Calculations on the sodium platinum antimonide Na2Pt4Sb3 in No. 64 with DFT-r2SCAN yield an average volume per atom of 20.4 Å³ per atom.

Calculations on the cadmium bismuth antimonide CdBiSb in No. 1 with r2SCAN+rVV10 yield an average volume per atom of 29.0 Å³ per atom.

With DFT-r2SCAN, we obtain for the holmium sulfide Ho5S7 in No. 12 an average volume per atom of 22.4 Å³ per atom.

Experimentally, Gd2OSe2 (Pnma) has a volume of 22.22 Å³/atom (153 K, diffraction). With DFT-r2SCAN, we obtain for Gd2OSe2 in Pnma an average volume per atom of 22.7 Å³ per atom.

With r2SCAN+rVV10, we obtain for Ba2SnTe3 in C2/m an average volume per atom of 39.5 Å³ per atom.

Calculations on Ca2SiSe4 in No. 62 with r2SCAN+rVV10 yield an average volume per atom of 27.9 Å³ per atom.

As measured, NbSe2Br2 (P-1) has a volume of 26.08 Å³/atom (diffraction). Calculations on NbSe2Br2 in No. 2 with r2SCAN+rVV10 yield an average volume per atom of 26.1 Å³ per atom.

Calculations on the gallium molybdenum oxide GaMoO4 in No. 109 with r2SCAN+U yield an average volume per atom of 10.6 Å³ per atom.

With DFT-HSE06, we obtain for ordered Mg0.8Cd0.2Te in No. 156 an average volume per atom of 34.1 Å³ per atom.

In the lab, BiAlTeCl4 (I-4) shows a volume of 30.81 Å³/atom (diffraction). Calculations on BiAlTeCl4 in No. 82 with r2SCAN+rVV10 yield an average volume per atom of 30.5 Å³ per atom.

Calculations on 3R-calcium digermanide with DFT-r2SCAN yield an average volume per atom of 23.9 Å³ per atom.

Calculations on the lead telluride PbTe3 in No. 11 with r2SCAN+rVV10 yield an average volume per atom of 35.7 Å³ per atom.

Experiment gives GeSe (Pnma) a volume of 22.57 Å³/atom (diffraction). With r2SCAN+D4, we obtain for rhombohedral GeSe in R3m an average volume per atom of 23.2 Å³ per atom.

With r2SCAN+rVV10, we obtain for zirconium trisulfide in No. 11 an average volume per atom of 20.9 Å³ per atom.

Calculations on the silver bismuth oxide AgBi3O6 in No. 10 with HSEsol yield an average volume per atom of 14.8 Å³ per atom.

In experiments on SnF4 (I4/mmm), the volume is 13.01 Å³/atom (diffraction). Calculations on SnF4 in I4/mmm with optB86b-vdW yield an average volume per atom of 13.4 Å³ per atom.

When Co2FeGa (Fm-3m) is measured, the volume is 11.80 Å³/atom (diffraction). Calculations on L21 Co2FeGa with DFT-r2SCAN yield an average volume per atom of 11.4 Å³ per atom.

Calculations on the potassium hafnium sulfide K2Hf2S5 in No. 15 with r2SCAN+rVV10 yield an average volume per atom of 25.8 Å³ per atom.

Calculations on Y2Ni5Zn12 in R-3m with DFT-r2SCAN yield an average volume per atom of 14.4 Å³ per atom.

Calculations on the strontium samarium gallium oxide SrSmGa3O7 in No. 35 with DFT-r2SCAN yield an average volume per atom of 14.0 Å³ per atom.

Experimentally, Ag3O (P-31m) has a volume of 15.16 Å³/atom (diffraction). Calculations on the silver oxide Ag3O in No. 162 with DFT-PBEsol yield an average volume per atom of 14.8 Å³ per atom.

Experiment gives BPO4 (I-4) a volume of 10.38 Å³/atom (diffraction). Calculations on cristobalite-type boron phosphate in No. 82 with DFT-r2SCAN yield an average volume per atom of 10.5 Å³ per atom.

Calculations on the bismuth titanium oxide BiTi2O2 in No. 139 with DFT-r2SCAN yield an average volume per atom of 14.8 Å³ per atom.

Experimentally, Ba2Si3O8 (P21/c) has a volume of 15.64 Å³/atom (diffraction). With DFT-r2SCAN, we obtain for dibarium trisilicate in No. 14 an average volume per atom of 15.8 Å³ per atom.

With DFT-r2SCAN, we obtain for Sr-celsian (strontium aluminosilicate) in No. 15 an average volume per atom of 13.5 Å³ per atom.

Calculations on the Ba-Hg-Tl compound Ba2Hg3Tl3 in No. 187 with DFT-r2SCAN yield an average volume per atom of 32.2 Å³ per atom.

Calculations on Bi4As2S3 in No. 164 with r2SCAN+rVV10 yield an average volume per atom of 27.1 Å³ per atom.

With DFT-HSE06, we obtain for Ag2CdSiTe3Se in No. 8 an average volume per atom of 30.2 Å³ per atom.

Calculations on the vanadium gallium carbide V5GaC2 in No. 38 with DFT-r2SCAN yield an average volume per atom of 11.8 Å³ per atom.

Calculations on perovskite gadolinium orthogallate with DFT-r2SCAN yield an average volume per atom of 11.2 Å³ per atom.

Calculations on Ti5Al2CN2 in No. 166 with DFT-r2SCAN yield an average volume per atom of 12.7 Å³ per atom.

With DFT-r2SCAN, we obtain for the lanthanum technetium nitride LaTcN3 in No. 15 an average volume per atom of 16.1 Å³ per atom.